{"formula": "MnBi₂Te₄", "sg": "R3̄m, no. 166", "case": "2D form, number of layers: 2", "xc": "r2SCAN+rVV10", "remark": "not the ground state", "maximum local spin moment [Bohr magnetons]": 4.423}
{"formula": "V₃Al₃Bi₂Sb", "sg": "C2, no. 5", "xc": "PBE", "total magnetic moment per atom [μB/atom]": 0.20}
{"formula": "zinc-blende aluminum nitride", "xc": "r²SCAN", "mean atomic volume [Å^3/atom]": 10.4, "expt.": "AlN (P63mc): volume = 10.43 Å³/atom (diffraction)"}
{"formula": "MoSSe", "case": "Cl_Se defect in a sheet, Cl doping level: 25%", "xc": "LDA", "theoretical widest band gap in the vicinity of the Fermi level [eV]": 1.086, "theoretical HOMO-LUMO gap [eV]": 0.000}
{"formula": "ZrSn₃S₈", "sg": "R3̄m, no. 166", "case": "P_S defect (next to 3 Sn), substituted fraction x = 1/16", "xc": "PBE", "remark": "doubtful: it includes the strain energy of another functional's geometry", "substitution energy E_sub [eV]": 1.79}
{"formula": "BaReO3", "sg": "R-3m", "case": "under +1.5% of biaxial strain in the (111) plane (on the ordered crystal's own axes)", "xc": "PBE", "cell parameter a [Å]": 5.809, "c lattice constant [Å]": 6.926}
{"formula": "Ir₂Pd₃", "sg": "Immm, no. 71", "xc": "PBE", "theoretical bandgap [eV]": 0.00}
{"formula": "ordered In₀.₅Ga₀.₅N", "sg": "R3̄m, no. 166", "case": "(112̄0) face, 7.8 Å thick film", "xc": "PET-MAD-S 1.6 (machine-learned potential)", "surface energy per unit area [J/m2]": 1.77}
{"formula": "GeSi₂", "sg": "C2/m, no. 12", "xc": "PBE", "cell parameter a [Å]": 14.61, "b [Å]": 3.921, "c lattice constant [Å]": 9.375, "crystallographic density Dx [g/cm³]": 3.314, "mean nearest-neighbour distance [Å]": 2.387, "angle β between the conventional lattice vectors a and c [deg]": 106.0}
{"formula": "TiNiSi₂", "case": "(001) surface slab, ≈10-Å-thick layer with the outermost Ti substituted by Ta, indices in the ordered crystal's lattice basis", "xc": "PBE", "density of electronic states g(E) within roughly 0.2 eV on either side of the Fermi level [states/eV per atom]": 0.635}
{"formula": "LaYSc₂O₆", "sg": "I4̄2m, no. 121", "xc": "PBEsol", "theoretical bandgap [eV]": 3.24}
{"formula": "MgZn₂O₃", "sg": "P3m1, no. 156", "case": "V_Mg[0] defect (site 1 of 2), 36-atom cell, μi = μi(pure element)", "xc": "SevenNet-l3i5+D3(BJ) (machine-learned potential)", "ΔEf [eV]": 8.29}
{"formula": "aluminum phosphide", "sg": "Imm2, no. 44", "case": "S_P defect, 1-in-16 doping, with -1% equibiaxial strain parallel to (110)", "xc": "PBE", "remark": "doubtful: it includes the strain energy of another functional's geometry", "substitution energy E_sub [eV]": 0.31}
{"formula": "ordered Ta₀.₂Nb₀.₈N", "sg": "P6̄m2, no. 187", "xc": "PBEsol", "formation energy from the elements [eV/atom]": -1.38}
{"formula": "ordered Sn₁.₅Si₁.₅N₄", "sg": "Pm, no. 6", "case": "Si_Sn[0] defect (site 2 of 3), 28-atom cell, μi = μi(pure element)", "xc": "LAK", "remark": "doubtful: it includes the strain energy of another functional's geometry", "ΔEf [eV]": -4.02}
{"formula": "TaNb3N4", "sg": "Pmm2", "case": "neutral Nb vacancy (site 2 of 3), 32-atom cell", "xc": "LDA", "density of electronic states g(E) within roughly 0.4 eV on either side of the Fermi level [states/eV per atom]": 0.246}
{"formula": "germanium", "case": "(110) face, H-terminated 8.0 Å slab", "xc": "BLYP", "ionization energy [eV]": 4.27}
{"formula": "AgO₄I", "sg": "I4̄2m, no. 121", "case": "S_I defect, substituted fraction x = 1/4", "xc": "PBE+D3(BJ)", "substitution energy E_sub [eV]": -4.25}
{"formula": "BaZnPF", "sg": "P4/nmm", "case": "(100) surface, 6.3 Å film", "xc": "vdW-DF2", "ionization energy [eV]": 3.67}
{"formula": "WMoGe₂Si₂", "sg": "C2/m, no. 12", "xc": "PBE", "formation energy from the elements [eV/atom]": -0.20}
{"formula": "tetradymite (Bi₂Te₂S)", "case": "2D form, 1 layer thick", "xc": "HSEsol", "theoretical bandgap [eV]": 1.39, "expt.": "bulk Bi2Te2S (R-3m): band gap = 0.22 eV (polycrystal, from the Seebeck coefficient against temperature)"}
{"formula": "theta-aluminum oxide", "case": "(110) face, 11.3 Å thick film", "xc": "PBEsol", "surface energy per unit area [J/m2]": 2.36, "expt.": "Al2O3 (phase not stated): mean surface energy = 0.905 J/m² (polycrystal)"}
{"formula": "ordered In₂S₂.₅Se₀.₅", "sg": "C2, no. 5", "case": "Se_S[0] defect (site 3 of 3), 40-atom cell, μi = μi(pure element)", "xc": "PBE", "remark": "doubtful: it includes the strain energy of another functional's geometry", "ΔEf [eV]": 0.27}
{"formula": "zinc-blende cadmium sulphide", "sg": "F4̄3m, no. 216", "xc": "HSE06", "theoretical bandgap [eV]": 2.21, "expt.": "band gap = 2.41 eV (cubic)"}